Computed values

| Formula | Space group | Case | Functional | Remark | Result | experiment |
|---|---|---|---|---|---|---|
| ScBaSiF | P4/nmm | (100) in-plane biaxial strain of +0.75% | HISS | - | E(ε) − E(0) 0.810 meV atom⁻¹; mean in-plane stress σ∥ (positive = tensile) 0.683 GPa | - |
| AlRu4Ti3 | R-3m | - | SCAN | - | V/N 14 Å³ per atom | - |
| AlB2P2As | I-4m2 | - | HSE06 hybrid DFT | - | calculated Eg^dir 1.484 eV | - |
| Al4InP4As | R3m | - | PET-OMat-S (machine-learned potential) | - | formation energy from the elements -0.5 eV per atom | - |
| WTa3N4 | P-6m2 | - | DFT-LDA | doubtful: it includes the strain energy of another functional's geometry | formation energy from the elements -1.3 eV per atom | - |
| LaH2I | R-3m | - | DFT-LDA | - | min. optical phonon freq. at Γ (imag. as negative) 35.68 cm^-1 | - |
| Al4PBiSb2 | P-4m2 | - | r2SCAN meta-GGA | - | formation energy from the elements -0.3 eV per atom | - |
| Sn2Ag2CaBa | Imm2 | - | mBEEF | - | formation energy from the elements -0.6 eV per atom | - |
| Cs2PoBrCl5 | I4mm | (100) in-plane biaxial strain of +2% | HSE06 hybrid DFT | - | calculated band gap 4.0 eV | - |
| SnGdN | P4/nmm | - | HSEsol | - | V/N 22 Å³ per atom | - |
| NaGeAs | P63mc | - | WC | - | calculated Eg^dir 0.481 eV | - |
| Ta4Mo | R-3m | - | PBEsol+DMFT | - | calculated band gap 0.0 eV | - |
| tetragonal CuSrO2 | - | - | r2SCAN meta-GGA | - | min. optical phonon freq. at Γ (imag. as negative) 154.1 cm^-1 | - |
| Ge4S3Se3Te2 | P3m1 | with the lattice vectors of Sn4S3Se3Te2 | r²SCAN+rVV10 | - | electronic DOS in a window of about ±0.4 eV centered on the Fermi energy 0.364 states/eV per atom | - |
| VHfSe2Te2 | P-6m2 | - | BEEF-vdW | - | V/N 27 Å³ per atom | - |
| GaFe5 | C2/m | - | r2SCAN meta-GGA | - | calculated band gap 0.0 eV | - |
| PbGe9 | Cm | - | MACE-MPA-0 (machine-learned potential) | - | compression modulus 61 GPa | - |
| TiRuGe | P-6m2 | - | DFT-LDA | - | V/N 14 Å³ per atom | - |
| Zn2BN2Cl | C2/c | - | r2SCAN meta-GGA | - | directionally averaged hole effective mass (harmonic mean) 1.145 m_0 | - |
| 2H-MoTe2 | P63/mmc | - | r²SCAN+rVV10 | - | V/N 26 Å³ per atom | volume = 24.96 Å³/atom (diffraction) |
| CoAl2 | P4/mmm | - | r2SCAN meta-GGA | - | formation energy from the elements -0.4 eV per atom | - |
| V2MgS6 | C2/m | (001) in-plane biaxial strain of -3% | r2SCAN meta-GGA | - | cell length a 11.44 Å; b-axis length 4.068 Å; unit-cell parameter c 8.705 Å; density 2.640 g/cm^3; average nearest-neighbor distance ⟨dNN⟩ 2.185 Å; shortest S–neighbor distance in the first coordination shell 2.058 Å | - |
| Zn4CsP2As | P4/mmm | with the lattice vectors of CsCd4P2As | r2SCAN meta-GGA | - | electronic DOS in a window of about ±0.2 eV centered on the Fermi energy 0.147 states/eV per atom | - |
| Al3P2As | I-4m2 | at 3 GPa | GFN1-xTB (tight binding) | - | V/N 21 Å³ per atom | - |
| Cd2HgZnSe3S | Pmm2 | +2.4% biaxial strain in the (001) plane | DFT-LDA | - | E(ε) − E(0) 4.481 meV atom⁻¹; mean in-plane stress σ∥ (positive = tensile) 1.187 GPa | - |
| GeC2N2S2 | P-1 | with the lattice vectors of SnC2N2S2 | r²SCAN+rVV10 | - | min. optical phonon freq. at Γ (imag. as negative) 34.70 cm^-1 | - |
| CoIrRuNb | Pmmm | - | LAK | - | electronic DOS in a window of about ±0.2 eV centered on the Fermi energy 0.749 states/eV per atom; average Fermi velocity 4.237 10⁵ m/s | - |
| Al2InSc2N5 | R-3m | under 12 GPa | DFT-LDA | - | calculated band gap 0.7 eV | - |
| HfCr2SiC4 | P3m1 | - | optPBE-vdW | - | formation energy from the elements 0.1 eV per atom | - |
| B1 MgO | - | +2% uniaxial deformation along [001] | GW (G₀W₀@HSE06) | - | calculated band gap 8.0 eV | unstrained MgO (magnesia, Fm-3m): band gap = 7.8 eV |
| Zn4Al3GaAs4O4 | P1 | - | r2SCAN meta-GGA | - | V/N 16 Å³ per atom | - |
| GaLiSSe | I212121 | - | OFR2 | - | calculated band gap 2.8 eV | - |